Simulation summary

Within GFN1-xTB (tight binding), ordered WS1.5Se0.5 (space group P3m1) (-2.4% biaxial strain parallel to (0001)) is found to have a computed Eg (direct) of 2.124 eV. MnSbS3 (space group R-3) (-2.4% biaxial strain parallel to (0001)) was studied in DFT-HSE06, where its computed Eg (direct) equals 1.136 eV and its max. atomic spin moment ms equals 3.290 μB. Within HSE06+D3(BJ)-ATM, tetragonal SrTiO3 (+1% [001] uniaxial strain) is found to have a computed Eg (direct) of 3.488 eV. Experimentally, unstrained SrTiO3 (I4/mcm) has a band gap of 3.2 eV (single crystal, 4.2 K, spectroscopic ellipsometry). Within LAK, GeO2 (space group C2221) is found to have a computed Eg (direct) of 3.955 eV. Experiment gives GeO2 (rutile, P42/mnm) an optical gap of 5.35 eV (direct-allowed transition). InGaAl2Se6 (space group R3) (-1% [11-20] uniaxial strain) was studied in WC (remark: doubtful: the gap is so narrow that the bands may be crossed or inverted), where its computed Eg (direct) equals 0.197 eV. Within DFT-PBE, BaTi2O5 (space group C2/m) (-1.5% biaxial strain in the (001) plane) is found to have a computed Eg (direct) of 2.387 eV. Within HSE03, Bi2Sb2S3Se3 (space group R3m) (under an applied pressure of 1 GPa) is found to have a computed Eg (direct) of 0.505 eV. 4H-SnS2 (space group P63mc) was studied in PBE+D3(BJ), where its computed Eg (direct) equals 1.430 eV. Experimentally, SnS2 (CdI2 type (C6), P-3m1) has a smallest direct gap of 2.88 eV (direct transition, optical absorption). Hf2ZrTiO8 (space group I-4) (+1.2% biaxial strain parallel to (100)) was studied in r2SCAN+D3(BJ), where its computed Eg (direct) equals 4.042 eV. TiSi2O6 (space group C222) (with the lattice vectors of GeSi2O6) was studied in HSEsol, where its computed Eg (direct) equals 6.377 eV. Within optB88-vdW, W2Se3Te (space group P3m1) is found to have a computed Eg (direct) of 0.973 eV. Within DFT-r2SCAN, CuNbO3 (space group R-3c) (+2% biaxial strain in the (0001) plane, other dimensions held) is found to have a computed Eg (direct) of 0.412 eV. As measured, unstrained CuNbO3 (C2/m) has a smallest direct gap of 2.09 eV (powder, diffuse reflectance). Hf2TiSiO8 (space group I-4m2) (+1.2% uniaxial strain along [110]) was studied in GLLB-SC, where its computed Eg (direct) equals 6.410 eV. Within GW (G0W0 from PBE), rutile MgF2 (space group P42/mnm) is found to have a computed Eg (direct) of 11.05 eV. Measurements on it find a band gap of 12.0 eV. Within DFT-PBE, MgCdZn2O4 (space group P3m1) (+2% (11-20) biaxial strain, out-of-plane dimension fixed) is found to have a computed Eg (direct) of 0.588 eV. ordered In0.25Al0.75N (space group P3m1) (under an applied pressure of 2 GPa) was studied in DFT-HSE06, where its computed Eg (direct) equals 2.577 eV.